Calculated properties

K$_{16}$Mo$_{7}$O$_{29}$ (Pm) / HSE06 / computed E$_{g}$^dir 2.18 eV
AlBPN (P3m1) / HSE06 / computed E$_{g}$^dir 2.19 eV / crystallographic density D$_{x}$ 3.01 g/cm³ / energy relative to competing phases 208 meV atom⁻¹
tetragonal perovskite rubidium trifluorocadmate / HSE06 / computed E$_{g}$^dir 5.28 eV
GaAlO$_{3}$ (C2/c) / HSE06 / computed E$_{g}$^dir 5.11 eV / crystallographic density D$_{x}$ 4.91 g/cm³ / energy relative to competing phases -2 meV atom⁻¹ [experiment: GaAlO3 (alloy, R-3c): band gap 6.45 eV (film, XPS energy-loss onset)]
HgMo$_{2}$Te$_{4}$ (P$\bar{3}$m1) / HSE06+D3 / computed E$_{g}$^dir 1.26 eV / bandgap calculated with spin–orbit coupling (SOC) 0.80 eV / crystallographic density D$_{x}$ 8.96 g/cm³ / energy relative to competing phases 28 meV atom⁻¹
Gd$_{4}$Lu$_{2}$Al$_{9}$SiO$_{23}$N (C2) / HSE06 / computed E$_{g}$^dir 4.44 eV / bandgap calculated with spin–orbit coupling (SOC) 4.43 eV
GaSiHS (Pnma) / HSE06 / computed E$_{g}$^dir 2.78 eV
Hf2(CN2)N2 (P-3m1) / HSE06 / computed E$_{g}$^dir 3.87 eV / bandgap calculated with spin–orbit coupling (SOC) 3.53 eV
Ba2ZnHfO5 (Imma) / HSE06 / computed E$_{g}$^dir 3.71 eV
RuP$_{3}$O$_{9}$ (P$\bar{1}$) / r²SCAN / computed E$_{g}$^dir 0.91 eV
Cu$_{3}$Mg$_{5}$TaN$_{6}$ (C2) / HSE06 / computed E$_{g}$^dir 2.24 eV
LiAgZnGeS$_{4}$ (Pc) / HSE06 / computed E$_{g}$^dir 3.13 eV / bandgap calculated with spin–orbit coupling (SOC) 3.13 eV / crystallographic density D$_{x}$ 3.78 g/cm³ / energy relative to competing phases -5 meV atom⁻¹
BaMgTe2 (I-42d) / HSE06 / computed E$_{g}$^dir 2.38 eV / bandgap calculated with spin–orbit coupling (SOC) 2.27 eV
MgGeV$_{2}$O$_{8}$ (P1) / HSE06 / computed E$_{g}$^dir 4.50 eV / crystallographic density D$_{x}$ 3.59 g/cm³ / energy relative to competing phases 31 meV atom⁻¹
Ta$_{2}$O$_{5}$ (ditantalum pentoxide) (I$\bar{4}$m2) / HSE06 / computed E$_{g}$^dir 2.06 eV / bandgap calculated with spin–orbit coupling (SOC) 0.91 eV [experiment: Ta2O5 (Amm2): band gap 4.0 eV (powder, diffuse reflectance); Ta2O5 (phase not stated): band gap 3.9 eV]
double perovskite Ba$_{2}$YSbO$_{6}$ / HSE06 / computed E$_{g}$^dir 5.73 eV